Computed values

Crystal & Space group & System & Functional & Remark & Theoretical band gap [eV] & experimental value \\
\hline
beta-silver(I) iodide & P6_3mc, no. 186 & on the r2SCAN+rVV10 structure & LAK & - & 2.0 & band gap = 2.8 eV (wurtzite, 300 K) \\
alpha-Li2IrO3 & C2/m & - & HSEsol & - & 1.2 & band gap = 0.34 eV (optical conductivity onset) \\
natrotantite (Na2Ta4O11) & - & - & HSEsol & - & 5.1 & band gap = 4.3 eV (powder) \\
K3Cr2P3S12 & P2_1/c, no. 14 & on the r2SCAN+rVV10 structure & r²SCAN0 & - & 4.0 & - \\
Li2PbGeS4 & I-42m, no. 121 & - & B3LYP & - & 3.3 & band gap = 2.41 eV \\
Na7Co2O6 & C2/c, no. 15 & - & HSEsol & - & 1.8 & - \\
Tl6SeI4 (thallium selenoiodide) & P4/mnc, no. 128 & - & HSE06 & - & 2.3 & band gap = 1.86 eV \\
V4O7 & P-1 & on the r2SCAN+U structure & CAM-B3LYP & - & 4.9 & band gap = 0.15 eV \\
tetragonal CsAuI3 perovskite & - & on the r2SCAN+rVV10 structure & G0W0@PBE & - & 0.8 & band gap = 1.31 eV \\
Tb4GaSbS9 & Aea2, no. 41 & - & HSEsol & 4f levels left out & 3.0 & band gap = 2.44 eV (orthorhombic) \\
BaTi5O11 & P21/c & - & PBE & - & 2.7 & - \\
wurtzite CdS & P63mc & on the r2SCAN+rVV10 structure & HSE06 & - & 2.2 & band gap = 2.4 eV (greenockite) \\
spinel zinc gallate & - & on the r2SCAN structure & G0W0@HSE06 & - & 5.5 & - \\
NaInTe2 & I4/mcm, no. 140 & - & PBE & - & 0.6 & - \\
Cs2ZnGe3Se8 & P2_12_12_1, no. 19 & - & AM05 & it relaxed far from the starting structure & 1.5 & band gap = 2.31 eV (orthorhombic) \\
PrLuSe3 & Cmcm, no. 63 & - & HSE06+D3 & 4f levels left out & 1.0 & optical gap = 1.56 eV (at an unstated temperature, by diffuse reflectance) \\